trigonal AuNiPdSb (space group P3m1, #156) by DFT (PBEsol) -> calculated band gap 0.0 eV
monoclinic AsMgO6V (space group Cm, #8), +1.5% uniaxial strain along [001] by DFT (PBEsol) -> calculated band gap 2.2 eV
NiAl2 (space group Fm-3m), on the lattice of AuAl2 by DFT (PBEsol) -> calculated band gap 0.0 eV
corundum-type indium oxide (space group R-3c, #167) by DFT-LDA -> calculated band gap 1.3 eV [lab value: optical gap 3.7 eV (corundum (α))]
W2Ru (space group P-3m1) by r2SCAN meta-GGA -> calculated band gap 0.0 eV
monoclinic AsGa4PSb2 (space group Cm, #8), -0.8% biaxial strain in the (001) plane by HSE06 hybrid DFT -> calculated band gap 1.1 eV
rhombohedral Cd2KO3Rb (space group R-3m, #166), at 1 GPa by DFT (PBE) -> calculated band gap 0.0 eV
monoclinic ordered Sn0.5Si0.5O2 (space group P2_1/c, #14) by HSE06@PBE -> calculated band gap 4.1 eV
FeIn2S4 (space group Fd-3m), spins alternating (001) planes by DFT (PBE) -> calculated band gap 0.0 eV [lab value: FeIn2S4 (alloy, Fd-3m): band gap 1.38 eV (300 K, optical transmission)]
hexagonal Mg3Sr (space group P6_3/mmc, #194) by DFT (PBEsol) -> calculated band gap 0.0 eV
CoAs2 (space group P21/c), +3% shear strain between [010] and [001] by DFT (PBE) -> calculated band gap 0.2 eV [lab value: unstrained CoAs2 (P21/c): band gap 0.35 eV (thermal gap, approximate)]
BiTaPI (space group P3m1) by PBE+D3(BJ) -> calculated band gap 0.0 eV
zincblende indium bismuthide by LAK -> calculated band gap 0.0 eV
monoclinic CdO8W2Zn (space group P2, #3), -3% biaxial strain in the (001) plane, other dimensions held by DFT (PBEsol) -> calculated band gap 2.8 eV
cubic Rb4Se4Ti (space group P-43m, #215) by HSE06 hybrid DFT -> calculated band gap 3.2 eV
Si8C5Ge3 (space group Pm) by DFT (PBE) -> calculated band gap 0.0 eV